We ran r2SCAN+rVV10 on TlIn2Ga2O6(AsO4) (space group P-1) and found that its atomic volume is 12.8 Å³ per atom.
When Ta7Nb3C5P6 (space group P2/m) is calculated with DFT (r2SCAN), the atomic volume is 13.8 Å³ per atom.
We ran hybrid DFT (HSE06) on wolframite-type scandium niobate and found that its atomic volume is 11.6 Å³ per atom.
We ran DFT (r2SCAN) on Zr3TiO8 (space group Ia-3) and found that its atomic volume is 10.9 Å³ per atom.
When La2AlP3 (space group Pnma) is calculated with DFT (r2SCAN), the atomic volume is 23.6 Å³ per atom.
We ran r2SCAN+rVV10 on Ag8MnIn7Te12Se3I (space group P1) and found that its atomic volume is 32.1 Å³ per atom.
We ran DFT (r2SCAN) on HZO (HfZrO4) (space group P2_1) and found that its atomic volume is 11.7 Å³ per atom.
When Rb2ZnO2 (space group Ibam) is calculated with DFT (r2SCAN), the atomic volume is 18.8 Å³ per atom. Measurements on Rb2ZnO2 (P21/c) find a volume of 21.15 Å³/atom (diffraction).